Computed values

1. cubic AgCu₂Sn [F4̄3m, No. 216]: PBE calculated density 8.909 g/cm³, average nearest-neighbor distance 2.777 Å, cell length a 6.413 Å, average distance from the Sn site to its 8 nearest neighbors 2.777 Å
2. hexagonal ordered RuSn₀.₅Si₀.₅ [P6̄m2, No. 187]: LDA (remark: doubtful: it includes the strain energy of another functional's geometry) heat of formation 0.01 eV atom⁻¹
3. AuBiSe2 [P3m1], at 4 GPa: PBE+D3(BJ) density of electronic states g(E) within roughly 0.2 eV on either side of the Fermi level 0.343 states/eV per atom
4. HfVSe₂Te₂, 2D slab, uniaxial strain of +2% parallel to the shortest primitive vector: HSE06 (remark: doubtful: this k-mesh is coarse for a metal) work function Φ 5.82 eV
5. MgZnGe2O6 [R3], -2.4% uniaxial strain along [11-20]: PBEsol calculated energy gap 2.99 eV
6. monoclinic Al₄AsN₃ [Cm, No. 8]: MACE-MPA-0 (machine-learned potential) mean atomic volume 13.3 Å3/atom
7. orthorhombic ordered Zr₀.₅Ti₀.₅O₂ [Pmn2₁, No. 31]: PBE direction-averaged hole mass m_h (harmonic mean) 2.091 m_0
8. trigonal Mg₄As₂O₉ [P3̄, No. 147], under an applied pressure of 4 GPa: PBE mean atomic volume 9.9 Å3/atom
9. γ-MgH2 [Pbcn], +2% biaxial strain in the (001) plane, other dimensions held: PBE minimum optical phonon frequency ω_min at the Γ point (imaginary modes negative) 169.4 cm⁻¹, ⟨ε_∞⟩ 3.999, directionally averaged long-wavelength refractive index 2.000; vs experiment: unstrained MgH2 (alpha, rutile type, P42/mnm): refractive index = 1.96 (at 589.3 nm, along c, optical measurement)
10. Mg2Pb [Fm-3m]: MACE-MPA-0 (machine-learned potential) mean atomic volume 27.5 Å3/atom; vs experiment: volume = 26.38 Å³/atom (293 K, diffraction)
11. orthorhombic HfNiSi₂ [Pmn2₁, No. 31], -1.5% [100] uniaxial strain: PBE maximum first-shell bond length around nickel 2.642 Å, mean strain normal to the load axis 0.598 %
12. orthorhombic Hf₂ZrNbN₄ [Cmmm, No. 65], -1.5% [001] uniaxial strain: r2SCAN cell length a 6.421 Å, length of lattice vector b 9.047 Å, length of lattice vector c 3.143 Å, calculated density 10.86 g/cm³, average nearest-neighbor distance 2.246 Å, d_min(N–first shell) 2.246 Å